SevenNet-0 (machine-learned potential) gives K2PbTe4Zr [No. 10] a B_0 of 21 GPa. DFT-PBEsol predicts that CsKNa2Se2 [P4mm] has a B_0 of 21 GPa. RPA@r2SCAN gives PtSTe [No. 156] (remark: doubtful: the cell and its end members may not have kept one structure) a formation energy referenced to the P-3m1 phases of PtS2 and PtTe2 of 51.78 meV per atom. MS-PBEl gives NiPdSi2 [No. 123] a D(E) averaged from about 0.2 eV below to about 0.2 eV above E_F of 0.340 states/eV per atom and an average electron speed at the Fermi level of 6.659 10⁵ m/s. DFT (r2SCAN) predicts that MgMnSn [No. 129] has a D(E) averaged from about 0.2 eV below to about 0.2 eV above E_F of 0.445 states/eV per atom, a spin polarization around the Fermi energy of -29.04 % and a largest single-site spin moment (m_max) of 4.085 Bohr magnetons. mTASK gives BIn2P3 [No. 119] (-0.5% biaxial strain parallel to (001)) a calculated E_g^dir of 1.022 eV. hybrid DFT (HSE06) predicts that dimolybdenum carbide [No. 166] has a cell volume per atom of 12.1 Å3/atom. hybrid DFT (HSE06) predicts that AlNbRu2 [No. 225] (uniaxial strain ε = -1.6% along [001]) has a cell volume per atom of 14.2 Å3/atom. Experiment gives unstrained AlNbRu2 (Fm-3m) a volume of 14.43 Å³/atom (diffraction). AFQMC predicts that ZB gallium arsenide has a cell volume per atom of 22.6 Å3/atom. When it is measured, the volume is 22.59 Å³/atom (diffraction). r2SCAN-L predicts that beta-WB [Cmcm] has a D(E) averaged from about 0.2 eV below to about 0.2 eV above E_F of 0.397 states/eV per atom and an average electron speed at the Fermi level of 6.615 10⁵ m/s. MACE-MPA-0 (machine-learned potential) gives Cd2Ga2O5 [No. 160] a ΔH_f of -1.51 eV per atom. AM05 gives ordered Mg0.5Cd0.5Y [No. 99] a ΔH_f of -0.14 eV per atom. DFT (r2SCAN) gives Cu2GeSe3TeZn [No. 1] an average distance d_avg from Se to the 4 nearest atoms of 2.432 Å. DFT-PBEsol predicts that CaVZnF6 [P312] has a lowest Γ-point phonon frequency excluding acoustic modes (imaginary reported as negative) of 111.3 1/cm. DFT (r2SCAN) predicts that 4H-silicon carbide (at 5 gigapascals) has a cell volume per atom of 10.1 Å3/atom. Measurements on SiC (R3m) at ambient pressure find a volume of 10.35 Å³/atom (diffraction). PET-MAD-S 1.6 (machine-learned potential) predicts that Hf2Ir6Sc3Zr [No. 12] has a B_0 of 168 GPa. DFT (r2SCAN) predicts that Al3Mn2Ru [No. 123] (remark: doubtful) has a ΔH_f of -0.47 eV per atom. DFT (r2SCAN) gives In3GaP4 [P-4m2] a cell volume per atom of 24.3 Å3/atom. optPBE-vdW gives BiCuZn [No. 63] a cell volume per atom of 21.2 Å3/atom. DFT (LDA) predicts that BeS2Se2Zn3 [No. 38] has a cell volume per atom of 18.7 Å3/atom. r2SCAN+D3(BJ)-ATM predicts that orthorhombic lanthanum tantalate (remark: doubtful: it includes the strain energy of another functional's geometry) has a ΔH_f of -3.54 eV per atom. RPA@r2SCAN predicts that wurtzite Si0.5Ge0.5 has a ΔE_mix vs. P63/mmc Si and P63/mmc Ge of 5.671 meV per atom. hybrid DFT (HSE06) predicts that AlC4Ca2 [No. 139] has a D(E) averaged from about 0.2 eV below to about 0.2 eV above E_F of 0.422 states/eV per atom. SevenNet-0 (machine-learned potential) gives GeNi5 [No. 10] a highest zone-center phonon frequency of the computed cell of 251.1 1/cm.